DFT results

Measurements on LiCoO2 (R-3m) find a formation enthalpy of -679.6 kJ/mol, or -1.761 eV/atom (powder, 300 K). When hexagonal LCO (LiCoO₂) (P6₃/mmc) is calculated with AM05, the formation energy is -1.55 eV per atom.